Simulation summary

CsRbMgI₄ (Cmmm) was studied in HSE06, where its volume equals 45.8 Å³/atom.

Within HSE06+D3, C$_{4}$H$_{12}$I$_{4}$N$_{2}$ (P$\bar{1}$) (external pressure of 9 GPa) is found to have a volume of 10.6 Å³/atom. In the lab, C4H12I4N2 (P-1) at ambient pressure shows a volume of 14.74 Å³/atom (295 K, diffraction).

Cu$_{3}$AuPd (C2/c) was studied in PET-MAD-S 1.6 (machine-learned potential), where its volume equals 13.5 Å³/atom.

Within rev-vdW-DF2, PtSnTiS$_{6}$ (P3m1) (-1.6% isotropic strain within the (0001) plane) is found to have a volume of 20.1 Å³/atom.

Mg2SnSiAs4 (I-42m) was studied in PET-MAD-S 1.6 (machine-learned potential), where its volume equals 25.5 Å³/atom.

In4P2AsSb (Pmm2) was studied in revTPSS, where its volume equals 28.7 Å³/atom.

CoPd4Ni2Cu (P4mm) was studied in PBEsol, where its volume equals 12.7 Å³/atom.

CoIr$_{2}$Y$_{2}$ (Immm) was studied in PBEsol, where its volume equals 18.7 Å³/atom.

ordered In$_{0.8}$Ga$_{0.2}$Sb$_{0.4}$As$_{0.6}$ (Cm) (-0.5% isotropic strain within the (100) plane) was studied in PBEsol, where its volume equals 29.1 Å³/atom.

Al$_{2}$SrAs$_{2}$ (R$\bar{3}$m) was studied in LDA, where its volume equals 23.9 Å³/atom.

Ni$_{7}$W (P$\bar{6}$m2) (uniaxially strained by -3% along [1$\bar{1}$00]) was studied in PBEsol, where its volume equals 10.8 Å³/atom.

WNa$_{2}$Br$_{6}$ (Fm$\bar{3}$m) was studied in PBEsol, where its volume equals 28.4 Å³/atom.

Within PET-OMat-S (machine-learned potential), PdCoFe$_{2}$ (I4/mmm) is found to have a volume of 12.7 Å³/atom.

NbCrCN (P4/mmm) (+2.4% isotropic strain within the (001) plane) was studied in PBEsol, where its volume equals 10.3 Å³/atom.

IrSe$_{2}$ (P4$_{2}$/mnm) was studied in PBEsol, where its volume equals 20.4 Å³/atom. In the lab, IrSe2 (Pnma) shows a volume of 19.35 Å³/atom (diffraction).

Within PBEsol, Au$_{8}$Fe$_{3}$ (C2/m) is found to have a volume of 15.7 Å³/atom.